- Cr2MoTe6 [C2/m]: r2SCAN+rVV10 (remark: doubtful) V/N 26 Å3/atom
- orthorhombic SnGaInZnN4 [Amm2, no. 38], Cm order with 50% unlike pairs: GGA-PBEsol V/N 13 Å3/atom
- TiS2 [Pa-3]: GFN1-xTB (tight binding) V/N 17 Å3/atom; vs experimental value: TiS2 (C2/m): volume = 39.12 Å³/atom (diffraction)
- CuGa2Te4 [I-42m], started as I-42m: GGA-PBEsol V/N 28 Å3/atom
- orthorhombic MgBaF4 [Cmcm, no. 63], +1% uniaxial strain along [010]: MACE-MPA-0 (machine-learned potential) V/N 15 Å3/atom; vs experimental value: unstrained MgBaF4 (Cmc21): volume = 14.47 Å³/atom (150 K, diffraction)
- tetragonal SnCu5Si [P4/mmm, no. 123], -3% uniaxial strain along [110]: r2SCAN meta-GGA V/N 14 Å3/atom
- trigonal Mo2W2SeTe7 [P3m1, no. 156]: rev-vdW-DF2 V/N 25 Å3/atom
- CrRuFe2 [P4/mmm], +0.8% uniaxial strain along [110]: SevenNet-l3i5 (machine-learned potential) V/N 12 Å3/atom
- tetragonal CuPdV3 [I4mm, no. 107]: PET-OMat-S (machine-learned potential) V/N 13 Å3/atom
- trigonal AlFeCu2O4 [P-3m1, no. 164]: GGA-PBEsol V/N 10 Å3/atom
- tetragonal PdCoFe14 [I4/mmm, no. 139]: GGA-PBEsol V/N 11 Å3/atom
- orthorhombic Sn6CuLa2 [Amm2, no. 38]: r2SCAN meta-GGA V/N 27 Å3/atom
- trigonal PtHfS3Te [P3m1, no. 156]: BEEF-vdW V/N 25 Å3/atom
- orthorhombic Si2C3 [Imma, no. 74]: rVV10 V/N 11 Å3/atom
- monoclinic InAl2GaCo3 [C2/m, no. 12], -1.5% biaxial strain in the (001) plane: PET-OMat-S (machine-learned potential) V/N 14 Å3/atom
- tetragonal FeTa2Si2 [P4/mbm, no. 127], at 4 GPa: mBEEF V/N 14 Å3/atom
- hexagonal PtCaO3 [P6_3mc, no. 186]: GGA-PBEsol V/N 14 Å3/atom; vs experimental value: PtCaO3 (Cmcm): volume = 11.40 Å³/atom (diffraction)
- monoclinic ScInSe2 [C2/m, no. 12]: r2SCAN meta-GGA V/N 26 Å3/atom
- rhombohedral WZnCa2O6 [R3, no. 146]: MACE-MPA-0 (machine-learned potential) V/N 12 Å3/atom
- cubic PtBaSi [P2_13, no. 198]: GGA-PBEsol V/N 24 Å3/atom
- tetragonal In4NiPd [P4/mmm, no. 123]: GGA-PBEsol V/N 20 Å3/atom
- tetragonal AlZnMg2 [P4mm, no. 99]: GGA-PBEsol V/N 18 Å3/atom
- cotunnite-type PbBr2: WC V/N 30 Å3/atom; vs experimental value: volume = 30.32 Å³/atom (diffraction)
- rhombohedral AlIn4N4As [R3m, no. 160]: PET-OMat-S (machine-learned potential) V/N 17 Å3/atom
- orthorhombic TiSiO4 [Pmmm, no. 47]: GGA-PBEsol V/N 9 Å3/atom
- monoclinic Al8Ti3Ta [Cm, no. 8]: GGA-PBEsol V/N 16 Å3/atom
- tetragonal TiLa2N2S2 [I4/mmm, no. 139]: PET-OMAD-S (machine-learned potential) V/N 17 Å3/atom
- Ga4AlBAs6 [P3m1], -1% biaxial strain in the (11-20) plane: vdW-DF2 V/N 24 Å3/atom
- Ti2TaCu6 [P6/mmm], at 3 GPa: EAM (force field) V/N 14 Å3/atom
- stannite Cu2ZnGeSe4 [I-42m], +3% uniaxial strain along [110]: HISS+SOC V/N 22 Å3/atom; vs experimental value: unstrained Cu2ZnGeSe4 (I-42m): volume = 21.73 Å³/atom (diffraction)
- trigonal NiIr8MoTa2 [P3m1, no. 156]: PET-OMat-S (machine-learned potential) V/N 15 Å3/atom
- rhombohedral CaBaF2 [R-3m, no. 166]: DFT-LDA V/N 24 Å3/atom